Compound & Space group & Case & experimental value & Functional & Remark & Calculated bandgap energy [eV] \\
\hline
B₃N₂P & I4̄m2 & uniaxially strained by +3% along [100] & - & DFT-PBEsol & - & 1.04 \\
BeBa₂N₂ & I4/mmm & uniaxial strain ∥ [100]: +1.5%, transverse dimensions constant & - & evGW0@r²SCAN & - & 1.60 \\
GaAl2N3 & P-3m1 & at 12 GPa & GaAl2N3 (alloy, P63mc): band gap = 4.87 eV (film, optical transmittance and reflectance) & DFT-HSE06 & - & 4.69 \\
ZrZn & P3̄m1 & - & - & DFT-r2SCAN & - & 0.00 \\
Al₇Rh & P4/mmm & - & - & vdW-DF & - & 0.00 \\
ordered Mg₀.₅Cd₀.₅O & R3̄m & (0001) in-plane biaxial strain of +1% & - & DD-PBE0 & - & 3.13 \\
AlSr₂O₃H & I4mm & P = 12 GPa & - & DFT-PBEsol & - & 3.82 \\
Tl₂AsBi & I4̄2d & - & - & DFT-PBEsol & - & 0.00 \\
CsBiF4 & P4/mmm & - & - & DD-PBE0 & - & 6.35 \\
chalcopyrite cadmium germanium diphosphide & I4̄2d & - & band gap = 1.72 eV & MS-B86bl & - & 1.13 \\
MgSc2SnO6 & R3 & at 4 GPa & - & DFT (LDA) & - & 4.08 \\
Sc₂Cd₂O₅ & R3m & - & - & DFT-HSE06 & - & 3.12 \\
Co₂Ca₂O₅ & Ima2 & - & - & v2-sregTM & not the ground state & 0.00 \\
ordered PbS₀.₂Te₀.₈ & R3m & - & - & DFT-r2SCAN & - & 0.72 \\
ordered MoS₀.₅Te₁.₅ & P3̄m1 & (0001) in-plane biaxial strain of -3% & - & DFT-r2SCAN & - & 0.00 \\
ordered Mg₀.₇₅Zn₀.₂₅O & P6̄m2 & (0001) in-plane biaxial strain of +0.75% & - & DFT-HSE06 & - & 3.95 \\
Cd₂HgSSe₂ & Cm & - & - & optB86b-vdW & - & 0.00 \\
BeMgGe₂As₄ & I4̄ & - & - & DFT-HSE06 & - & 1.25 \\
AlBPSb & P3m1 & +2% (0001) biaxial strain, out-of-plane dimension fixed & - & DFT-r2SCAN & - & 0.94 \\
Cu2ZnGeS2Se2 & Fmm2 & on the lattice of Cu2ZnSiS2Se2 & Cu2ZnGeS2Se2 (alloy, I-4): band gap = 1.69 eV (film, external quantum efficiency edge) & DFT-PBEsol & doubtful: the gap is so narrow that the bands may be crossed or inverted & 0.14 \\
c-boron nitride & - & - & band gap = 6.4 eV (cubic) & DFT-HSE06 & - & 5.92 \\
Ag₃Pd₂La & P6/mmm & - & - & r²SCAN+rVV10 & - & 0.00 \\
GaInZn₄O₇ & P6₃/mmc & - & GaInZn4O7 (amorphous): optical gap = 2.85 eV (298 K, nominal target composition, film Zn content differs, Tauc plot) & PBE0 & - & 3.50 \\
BaSrPb4As4 & P2/m & - & - & rVV10 & - & 0.00 \\
AlGa₂BP₄ & P3m1 & - & - & OFR2 & - & 0.73 \\
silicon(IV) fluoride & I4̄3m & - & - & MVS & - & 9.49 \\
InZnGa6 & P4/mmm & - & - & DFT-PBEsol & - & 0.00 \\
AgAuRb₂Se₂ & C2/m & - & - & DFT-HSE06 & - & 2.41 \\
Ti₂HfS₆ & C2/m & - & - & HSE06+D3(BJ) & - & 0.73 \\
tetradymite (Bi2Te2S) & R-3m & +1.12% shear strain between [1-100] and [0001] & unstrained Bi2Te2S (R-3m): band gap = 0.22 eV (polycrystal, from the Seebeck coefficient against temperature) & evGW0@r²SCAN & - & 0.74 \\
GaPdMg₄ & I422 & - & - & DFT-HSE06 & - & 0.00 \\
wurtzite boron monoarsenide & - & - & BAs (cubic, F-43m): band gap = 1.81 eV & DFT-PBEsol & - & 1.01 \\